Simulation summary

Q: What does r²SCAN give for Nd2IrAg (P21/m)?
A: The bulk modulus is 77 GPa.

Q: What does r²SCAN give for Mn$_{3}$Fe$_{2}$Ge$_{2}$Si (Ibam)?
A: The largest atomic moment is 3.11 μB, the magnetisation is 1.47 T, the size of the spin polarisation at Fermi level is 52 % and the lead of parallel spins over the best other order is 39 meV per magnetic atom.

Q: What does BEEF-vdW, on RPBE's structures give for a (114)-oriented ScPd$_{2}$Al surface (I4/mmm) (slab: large)?
A: The adsorption energy of H by BEEF-vdW is -0.24 eV, the adsorption energy of CO by BEEF-vdW is -1.18 eV and the adsorption energy of H less that of CO by BEEF-vdW is 0.94 eV.

Q: What does r²SCAN give for ZrO$_{2}$ (R$\bar{3}$)?
A: The volume is 13 Å³ per atom.
Measurements on ZrO2 (P21/c) find a volume of 11.88 Å³/atom (diffraction).